Simulation summary

Q: What does LDA give for BaCa₂O₃ (Immm)?
A: The atomic volume is 16.0 A^3/atom.

Q: What does PBEsol give for Rh₃Pt (Pm-3m)?
A: The atomic volume is 13.9 A^3/atom.

Q: What does PET-OMat-S (machine-learned potential) give for MgCd₂Zn₂S₅ (Imm2) (-1% biaxial strain in the (001) plane)?
A: The atomic volume is 22.9 A^3/atom.

Task: estimate the PBEsol result for Ba₂CaS₃ (Immm).
Answer: atomic volume 28.6 A^3/atom

Task: estimate the LDA result for TiSnTe₂Se₂ (C2).
Answer: atomic volume 30.1 A^3/atom

Q: What does PET-OMat-S (machine-learned potential) give for Sr2MgZn (R3m)?
A: The atomic volume is 38.6 A^3/atom.

Q: What does PBEsol give for Ti₃N (Cmmm)?
A: The atomic volume is 13.4 A^3/atom.

Q: What does HSE06 give for hexagonal ZrO?
A: The atomic volume is 12.7 A^3/atom.
In the lab, ZrO (Fm-3m) shows a volume of 12.33 Å³/atom (diffraction).